Simulation summary

* In3Al3Ga2As8 (space group Pm): PBEsol hole conductivity effective mass (directional harmonic mean) 0.115 m0
* disodium sulfate-V: LDA heat of formation -2.15 eV per atom [observed: formation enthalpy = -1387.1 kJ/mol (orthorhombic, 298 K)]
* orthorhombic ordered GaP0.75As0.25 (space group #25): r2SCAN calculated electronic band gap 1.64 eV [observed: GaP0.75As0.25 (alloy, F-43m): band gap = 2.12 eV (300 K, indirect, single-crystal epitaxial film, optical measurement)]
* monoclinic ordered Sc0.8In0.2N (space group #12): B3LYP+D3(BJ) calculated electronic band gap 2.21 eV
* Cd2Zn3S3Se2 (space group Cm): PBE cell length a 7.005 Å, lattice parameter b 4.044 Å, unit-cell parameter c 16.90 Å
* zinc-blende indium mononitride, (110) facet, film thickness 14.1 Å: PBE calculated electronic band gap 0.38 eV [observed: bulk InN (zincblende, F-43m): band gap = 0.61 eV (direct)]
* trigonal NbMo2 (space group #164), neutral Nb antisite on the Mo site, Nb-rich limit, 27-atom supercell: PBEsol defect formation energy -0.24 eV
* rhombohedral CdHgSTe (space group #160): PBEsol (remark: doubtful) elastic tensor component C44 11.93 GPa, Poisson's ratio (Hill) 0.376, polycrystalline longitudinal sound velocity 3.141 km s⁻¹, polycrystalline transverse sound velocity 1.400 km s⁻¹, Debye temperature ΘD from the average sound velocity 152.1 K
* monoclinic GeSi2O6 (space group #5), Al substitutional on Si, dopant: Al, 12.5%: PBEsol net spin magnetisation per cell 1 Bohr magnetons, largest on-site spin moment 0.153 Bohr magnetons
* trigonal GeSi4C (space group #156), P substitutional on Ge, 1/4 substitution: r2SCAN substitutional energy 1.16 eV
* tetragonal Ni2B (dinickel boride) (space group #140), Zn substitutional on Ni, 1/16 substitution: r2SCAN mean density of states in a window of roughly ±0.4 eV centred on EF 0.556 states/eV per atom
* HfTiS4 (space group P21212): PBE heat of formation -1.31 eV per atom
* hexagonal ordered Ge1.5Sn1.5N4 (space group #174), Al substitutional on Ge, 1/6 substitution: PBE cell length a 8.564 Å, unit-cell parameter c 3.280 Å, average distance from the dopant site to its 4 nearest neighbors 1.892 Å, change in cell volume per atom 0.719 %
* monoclinic ordered Sn0.2Ge0.8 (space group #8), neutral Sn monovacancy, 30-atom supercell: r2SCAN mean density of states in a window of roughly ±0.4 eV centred on EF 0.221 states/eV per atom
* orthorhombic Cs2Se3 (space group #36): PBE mean atomic volume 40.4 Å3/atom [observed: volume = 37.86 Å³/atom (diffraction)]
* 2H-barium manganese trioxide (space group #194): PBEsol calculated electronic band gap 0.00 eV